BaN8OSi6 (Imm2, no. 44), neutral silicon vacancy (next to 4 N), 32-atom cell, from the pure elements / PET-OMat-S (machine-learned potential) / E_f: 11.0 eV
CoNiSi4 (R-3m, no. 166), nickel-site copper, 1 in 4 / PBEsol / lattice parameter along the a axis: 3.783 angstrom / cell length c: 18.57 angstrom / average bond length at the dopant site (8 nearest neighbors): 2.382 angstrom / relative change in volume per atom: 1.081 %
C (R-3m, no. 166), sheet, 1 layer / r2SCAN+rVV10 / work function: 4.3 eV; vs measured: C (graphene, P63/mmc): work function = 4.34 eV (monolayer, film)
CrReO4 (P-43m), N substituting for O, 12.5% N / PBEsol+U / net spin magnetization integrated over the cell: 9 Bohr magnetons / largest local magnetic moment (spin contribution): 3.380 Bohr magnetons
AlP (C2/m, no. 12) / PBEsol / cell volume per atom: 21 Å^3/atom
2H-WTe2 (P63/mmc), sheet, 2 layers / optB88-vdW / EA: 3.8 eV
Al6NP5 (P31m, no. 157), neutral aluminum vacancy (site 3 of 3), 36-atom cell / r2SCAN (remark: doubtful: the result may have an error that comes from the set-up or the analysis) / average outward displacement of the defect's nearest neighbors: 0.287 angstrom
AsCd (Pbca, no. 61) / PBEsol / lattice parameter along the a axis: 5.951 angstrom / b: 7.797 angstrom / cell length c: 8.003 angstrom / mass per unit volume: 6.703 g/cm3 / nearest-neighbor distance averaged over all atoms: 2.541 angstrom / shortest interatomic distance d_min: 2.457 angstrom; vs measured: a = 5.993, b = 7.819, c = 8.011 Å (powder, X-ray diffraction, on the paper's own axes), density = 6.63 g/cm³ (orthorhombic)